Q: What does r2SCAN give for tetragonal ordered W₀.₅Mo₀.₅ in P4₂/mmc, no. 131?
A: The volume is 16.0 Å³/atom.

Task: estimate the PET-MAD-S 1.6 (machine-learned potential) result for tetragonal ordered Sc₀.₅In₀.₅N in I4₁/amd, no. 141 (at p = 2.5 GPa).
Answer: volume 11.8 Å³/atom

Task: estimate the r²SCAN+SOC result for tetragonal CaZn₄Si₃ in P4/mmm, no. 123.
Answer: volume 17.4 Å³/atom

Q: What does HSE06 give for cubic Rb₂PdCuCl₆ in Fm-3m, no. 225?
A: The volume is 23.9 Å³/atom.

Task: estimate the PET-OMat-S (machine-learned potential) result for rhombohedral Ba₃WO₆ in R-3, no. 148.
Answer: volume 19.3 Å³/atom

Q: What does PBEsol give for Mg2SnSiP4 in I-4?
A: The volume is 22.7 Å³/atom.

Q: What does TM give for tetragonal ordered MgS₀.₈Te₀.₂ in I-4m2, no. 119?
A: The volume is 24.2 Å³/atom.

Task: estimate the r2SCAN result for AgAlS2 in P3m1 (-1.5% biaxial strain in the (0001) plane).
Answer: volume 17.9 Å³/atom
As measured, unstrained AgAlS2 (P3m1) has a volume of 18.14 Å³/atom (diffraction).

Task: estimate the HSE06 result for tetragonal TaVCu₆Zn₄ in I4/mmm, no. 139.
Answer: volume 13.3 Å³/atom

Task: estimate the rVV10 result for rhombohedral Ca₂P in R-3m, no. 166.
Answer: volume 34.2 Å³/atom

Task: estimate the HSE06 result for tetragonal YZrIr₂Al in I-4m2, no. 119.
Answer: volume 19.8 Å³/atom

Q: What does rigid-ion Morse (force field) give for orthorhombic ZrGeO₄ in Cmmm, no. 65 ((001) in-plane biaxial strain of -0.75%)?
A: The volume is 11.0 Å³/atom.
Experiment gives unstrained ZrGeO4 (I41/a) a volume of 10.41 Å³/atom (diffraction).

Task: estimate the HSE06 result for Hf2ZrRh in P4/mmm (-1.6% uniaxial strain along [110]).
Answer: volume 19.8 Å³/atom

Q: What does r2SCAN give for trigonal Cs₂PuCl₆ in P-3m1, no. 164 ((11-20) in-plane biaxial strain of +0.8%)?
A: The volume is 33.5 Å³/atom.
Measurements on unstrained Cs2PuCl6 (P-3m1) find a volume of 32.26 Å³/atom (diffraction).

Task: estimate the SevenNet-0+D3(BJ) (machine-learned potential) result for LuCuS2 in P3m1.
Answer: volume 18.9 Å³/atom
Measurements on LuCuS2 (Pnma) find a volume of 20.06 Å³/atom (diffraction).

Task: estimate the HSE06+D3(BJ) result for rhombohedral TiNBr in R-3m, no. 166.
Answer: volume 15.4 Å³/atom
When TiNBr (Pmmn) is measured, the volume is 18.26 Å³/atom (diffraction).